DFT results

Crystal, Space group, System, Method, Remark, Maximum zone-center phonon frequency (no LO-TO splitting) [cm⁻¹], observed
Co1 Mn1 Ni1 Pt1, Pmmm, +0.75% (001) biaxial strain, HSE, without LO-TO splitting, 250, -
Ti3Co2Cu3, P-62m, -, GGA-PBEsol, without LO-TO splitting, 295, -
Ga3 Se2 Te1, Cm, -0.5% (001) biaxial strain, rVV10, without LO-TO splitting, 279, -
ScAs3Se6, R3m, -, DFT-LDA, without LO-TO splitting, 297, -
Cd1 Cu2 S1 Sn1 Te3, Cm, at a pressure of 1.5 GPa, r²SCAN, without LO-TO splitting, 300, -
TiCr5, C2/m, -, HSE, without LO-TO splitting, 375, -
Be1 Te4 Zn3, P-43m, +1.5% (111) biaxial strain, r²SCAN, without LO-TO splitting, 409, -
LiO, C2/m, -, GGA-PBEsol, without LO-TO splitting, 880, "LiO (P63/mmc): highest zone-centre phonon = 790 cm⁻¹ (powder, Raman)"
Ba2LiO2Br, R-3m, on the lattice of Sr2LiO2Br, GGA-PBEsol, without LO-TO splitting, 973, -
GaAlNAs, R3m, -, PET-OMat-S (machine-learned potential), without LO-TO splitting, 647, -
MgYAlGe2, P3m1, -, GGA-PBEsol, without LO-TO splitting, 299, -
S2 Sn1, R-3m, -, HSE06+D3(BJ), without LO-TO splitting, 377, "S2 Sn1 (P-3m1): highest zone-centre phonon = 339 cm⁻¹ (single crystal, room-temperature far-infrared reflectivity)"